matlockite-type BaFBr (space group P4/nmm), +2.4% uniaxial strain along [110] by PET-OMat-S (machine-learned potential) → average volume per atom 26.7 Å³ per atom; vs experiment: unstrained BaFBr (P4/nmm): volume 25.20 Å³/atom (diffraction)
antifluorite Rb2S (space group Fm-3m), at 3 GPa by PBE+D3(BJ) → average volume per atom 33.5 Å³ per atom; vs experiment: Rb2S (Fm-3m) at ambient pressure: volume 37.31 Å³/atom (diffraction)